First-principles data

tetragonal AgCu3Mg2Ca6 in I4mm was studied in r²SCAN+SOC, where its volume per atom equals 26 Å³/atom.
tetragonal CuRu2Co in P4/mmm was studied in PET-OMat-S (machine-learned potential), where its volume per atom equals 13 Å³/atom.
orthorhombic Pb2CdS3 in Immm (biaxial ε∥ = -1.6%, (001) plane) was studied in SevenNet-l3i5 (machine-learned potential), where its volume per atom equals 25 Å³/atom.
Within LDA, trigonal InNbTaC in P-3m1 is found to have a volume per atom of 15 Å³/atom.
trigonal zirconium(IV) molybdate in P-3m1 was studied in vdW-DF-cx+U, where its volume per atom equals 16 Å³/atom. Experimentally, ZrMo2O8 (C2/c) has a volume of 13.00 Å³/atom (diffraction).
InGa2BSb4 in Pm was studied in r²SCAN, where its volume per atom equals 28 Å³/atom.
tetragonal ZrY2P3 in I4/mmm was studied in r²SCAN, where its volume per atom equals 21 Å³/atom.
Within PET-OMAD-S (machine-learned potential), cubic AlPt2Ti in Fm-3m is found to have a volume per atom of 15 Å³/atom.
hexagonal AgYAs in P6_3/mmc was studied in PBEsol, where its volume per atom equals 20 Å³/atom.
Within HSE03, ScHf3Ti2 in Amm2 is found to have a volume per atom of 21 Å³/atom.
Nb5Fe in P4/mmm was studied in HSE06, where its volume per atom equals 17 Å³/atom.
Within r²SCAN, monoclinic Ag2NaRbSe2Te4 in C2 is found to have a volume per atom of 32 Å³/atom.
rhombohedral Bi3SbSe6 in R3m was studied in r²SCAN+D3(BJ), where its volume per atom equals 29 Å³/atom.
Within PBEsol, orthorhombic HgP2 in Pna2_1 (uniaxially strained by -0.75% along [001]) is found to have a volume per atom of 22 Å³/atom.
orthorhombic InNa2I3 in Immm was studied in LDA, where its volume per atom equals 34 Å³/atom.
Within optB86b-vdW, CoPtO2 delafossite is found to have a volume per atom of 10 Å³/atom.